Computed values

The (101̄0) facet of ZnAl₂ (No. 164) (14.5 Å film) was studied in r2SCAN+D4, where its calculated bandgap energy equals 0.0 eV.

Experimentally, Nb (Im-3m) has a mean surface energy of 2.1 J/m² (high temperature, printed temperature unit doubtful). The (0 0 1) facet of body-centered cubic Nb (11.6 Å film) was studied in GGA-PBE, where its surface formation energy equals 2.4 J/m^2.

Within PW91, a neutral O vacancy in Bi2O2Se (I4/mmm) (25-atom cell, from the pure elements) (remark: doubtful: it includes the strain energy of another functional's geometry) is found to have a formation enthalpy of 3.3 eV.

Ti₂Sn₂S₅Se₃ (No. 6) was studied in r2SCAN+D3(BJ), where its volume per atom equals 22 Å3/atom.

LiSbO2 (P4mm) was studied in MACE-MPA-0 (machine-learned potential) (remark: doubtful: it includes the strain energy of another functional's geometry), where its E_f equals -1.7 eV per atom.

Na₄SiGeS₄O₂ (No. 8) was studied in PBEsol+D3(BJ) (remark: doubtful: it includes the strain energy of another functional's geometry), where its E_f equals -1.4 eV per atom.

Experiment gives bulk CdTe (F-43m) a band gap of 1.44 eV. Within revPBE, the (110) surface of zinc-blende CdTe (F-43m) (4.7 Å film) is found to have a calculated minimum direct band gap of 1.989 eV.

Within GGA-PBEsol, a neutral Al vacancy (V(Al)) (next to 3 As and 1 Sb) in In₄Al₂As₃Sb₃ (No. 1) (24-atom cell, from the pure elements) (remark: doubtful) is found to have a formation enthalpy of 2.6 eV.

A neutral Cr-on-B antisite defect (Cr(B)) in orthorhombic CrB (24-atom cell, Cr-rich) was studied in MACE-MPA-0 (machine-learned potential), where its formation enthalpy equals 3.3 eV.

Within DFT-LDA, NbMo3S5Se3 (P3m1) is found to have a density of states within about 0.4 eV of the Fermi energy of 0.199 states/eV per atom.

The (010) surface of BaSrCuO3 (Imm2) (6.0 Å film) was studied in GGA-PBEsol, where its E_vac − EF equals 3.3 eV.

The (112̄0) facet of TaNbN (No. 156) (7.7 Å film) was studied in r²SCAN, where its density of states within about 0.2 eV of the Fermi energy equals 0.550 states/eV per atom.

A substitutional Ga impurity at the Si site (Ga(Si)) in WSiC₂ (No. 160) (14.3% Ga) was studied in revPBE, where its density of states within about 0.4 eV of the Fermi energy equals 0.370 states/eV per atom.

Within PET-OMat-S+D3(BJ) (machine-learned potential), a sheet of SnSiS2Se2 (Pm) (1 layer) is found to have an energy of cleavage of 0.3 J/m^2.

A neutral Sn vacancy (V(Sn)) in a sheet of SnSe₂ (36-atom cell) was studied in GGA-PBEsol, where its calculated largest Eg near the Fermi energy equals 0.298 eV and its calculated HOMO-LUMO gap equals 0.298 eV.

Within MS2, double perovskite Ba₂MgWO₆ (No. 225) is found to have a calculated largest Eg near the Fermi energy of 2.998 eV and a calculated HOMO-LUMO gap of 2.998 eV.

Within DFT-LDA, Ga₄AlP₂As₃ (No. 8) is found to have a volume per atom of 21 Å3/atom.

Bi₃Te₂Se (No. 156) was studied in PBE+D3(BJ), where its lattice parameter along the a axis equals 4.357 Å and its lattice parameter c equals 23.26 Å.

Within GGA-PBEsol, Cs₂AgInBrCl₅ (No. 107) is found to have an aggregate shear-wave velocity VS of 1.664 km s⁻¹ and a Debye temperature from elastic constants of 181.4 K.

Y₄CaCdSe₈ (No. 216) was studied in r²SCAN, where its hole effective mass (harmonic mean over directions) equals 0.575 mₑ and its ΔH_mix relative to Y₂CaSe₄ (Fd3̄m) and Y₂CdSe₄ (Fd3̄m) equals 2.564 meV per atom.

Within HSEsol, a two-dimensional crystal of Cd₂SbPS₆ (No. 8) (2 layers) is found to have a calculated bandgap energy of 2.2 eV.

Pt₃SiGe (No. 63) was studied in MACE-MPA-0 (machine-learned potential), where its K0 equals 182 GPa.

Within HSE06@PBE, the (101̄0) facet of GaAl₅N₆ (No. 157) (4.7 Å film) is found to have a calculated bandgap energy of 3.1 eV.

The (0 1 0) facet of YCN (No. 12) (7.4 Å film) was studied in GGA-PBEsol, where its ionisation energy equals 2.9 eV.